[DFT-r2SCAN] InGa4AlP6 in P3m1: V/N = 21.2 Å3/atom
[GFN1-xTB (tight binding)] SSe₂Zr₃ in R32: V/N = 21.3 Å3/atom
[MACE-MPA-0 (machine-learned potential)] La2MnCoSi6 in Amm2, -0.75% biaxial strain in the (001) plane: V/N = 17.2 Å3/atom
[SG4] Nb₆WZn in I4/mmm: V/N = 16.9 Å3/atom
[rev-vdW-DF2] SSeTe₂Zr₂ in P3m1, uniaxially strained by +0.5% along [112̄0]: V/N = 27.5 Å3/atom
[PET-OMAD-S (machine-learned potential)] Au₂BaS₂Se₂Sn in C2: V/N = 26.8 Å3/atom
[PET-MAD-S 1.6 (machine-learned potential)] Cu₂GeMgTe₄ in I4̄: V/N = 28.5 Å3/atom
[DFT-HSE06] Pb₅SiSn₂ in R3m: V/N = 37.0 Å3/atom
[WC] Cu2Ge in Fm-3m: V/N = 14.9 Å3/atom
[DFT-HSE06] CoNi₅PtRu in P4/mmm: V/N = 12.2 Å3/atom
[DFT-r2SCAN] Cl₃InMg in Pm3̄m: V/N = 24.6 Å3/atom
[DFT-HSE06] CrIrTa₂ in P4/mmm: V/N = 15.2 Å3/atom
[DFT-HSE06] AuGaMg in F4̄3m: V/N = 20.1 Å3/atom; vs observed: AuGaMg (P-62m): volume = 17.62 Å³/atom (296 K, diffraction)
[BEEF-vdW] CaZn3Au4 in P4/mmm: V/N = 18.8 Å3/atom
[optB88-vdW] Pb₃SnTe₄ in Pm3̄m: V/N = 35.9 Å3/atom
[rVV10] Au₂F₈Mg in C2/m: V/N = 14.1 Å3/atom; vs observed: Au2F8Mg (P21/c): volume = 14.02 Å³/atom (diffraction)
[r2SCAN+D3(BJ)-ATM+SOC] RhCu2In in P4/mmm, +1.2% uniaxial strain along [001]: V/N = 14.1 Å3/atom
[MACE-MPA-0 (machine-learned potential)] SnS2 in Pbcn: V/N = 22.9 Å3/atom
[DFT-r2SCAN] I₂KTl in R3m, uniaxially strained by +4.5% along [112̄0]: V/N = 45.2 Å3/atom
[MACE-MPA-0 (machine-learned potential)] zinc-blende BeS in F-43m, -1% biaxial strain in the (111) plane: V/N = 14.1 Å3/atom
[DFT-PBEsol] AlInSb₂ in Pmmn: V/N = 24.6 Å3/atom
[r2SCAN+D3(BJ)-ATM] CsF₆HgLi in P312: V/N = 18.4 Å3/atom
[SevenNet-0 (machine-learned potential)] BNbO₄ in F4̄3m, under biaxial strain of -1% in the (001) plane: V/N = 18.6 Å3/atom; vs observed: unstrained BNbO4 (I41/amd): volume = 8.81 Å³/atom (diffraction)
[DFT (LDA)] 2H-S₂W: V/N = 17.2 Å3/atom; vs observed: volume = 17.68 Å³/atom (diffraction)
[r2SCAN+rVV10] Cr₂MnMo₃V₆ in Cmmm, uniaxially strained by +2.4% along [010]: V/N = 13.1 Å3/atom
[r2SCAN+rVV10] HfNiCuIn in F-43m: V/N = 15.3 Å3/atom
[HSE12s] BInPSb in Pmm2: V/N = 21.2 Å3/atom
[r2SCAN-L] Al5N4As in I-4m2: V/N = 12.2 Å3/atom
[DFT-r2SCAN] HfO₈Pb₃ in Immm: V/N = 13.7 Å3/atom
[r2SCAN+SOC] YOF in P21/c: V/N = 14.2 Å3/atom; vs observed: YOF (R-3m): volume = 13.10 Å³/atom (diffraction)
[r2SCAN+SOC] N₆Nb₅Zr in P6̄m2: V/N = 10.9 Å3/atom
[DFT-r2SCAN] Ca₂O₄Sn in Pbam, under biaxial strain of -3% in the (001) plane: V/N = 12.5 Å3/atom; vs observed: unstrained Ca2O4Sn (Pbam): volume = 13.02 Å³/atom (diffraction)